Q: What does rigid-ion Morse (force field) give for MgZn7O8 (P3m1) (-2% biaxial strain in the (0001) plane)?
A: The volume is 11.5 Å^3/atom.

Q: What does MACE-MPA-0 (machine-learned potential) give for rhombohedral Ti$_{3}$V$_{2}$CN$_{4}$ (R$\bar{3}$m, no. 166)?
A: The volume is 9.4 Å^3/atom.

Task: estimate the DFT (PBEsol) result for GaAlAs2 (P3m1).
Answer: volume 22.8 Å^3/atom

Q: What does DFT (PBEsol) give for tetragonal HfSnSi$_{2}$O$_{8}$ (I$\bar{4}$m2, no. 119)?
A: The volume is 10.7 Å^3/atom.

Task: estimate the PET-OMat-S (machine-learned potential) result for hexagonal Nb$_{3}$CN$_{2}$ (P$\bar{6}$m2, no. 187) (-1.5% biaxial strain in the (0001) plane).
Answer: volume 11.1 Å^3/atom

Task: estimate the DFT (PBE) result for rhombohedral LaNdH$_{6}$ (R$\bar{3}$m, no. 166) (-1% uniaxial strain along [11-20]).
Answer: volume 10.2 Å^3/atom

When MgTi2O5 (Cmcm) is measured, the volume is 11.37 Å³/atom (diffraction).
Q: What does DFT (PBEsol) give for pseudobrookite magnesium dititanate?
A: The volume is 11.3 Å^3/atom.

Measurements on unstrained Mg2SiO4 (Pnma) find a volume of 10.37 Å³/atom (298 K, diffraction).
Task: estimate the rigid-ion Morse (force field) result for trigonal dimagnesium silicate (P$\bar{3}$m1, no. 164) (+1.5% biaxial strain in the (10-10) plane).
Answer: volume 10.9 Å^3/atom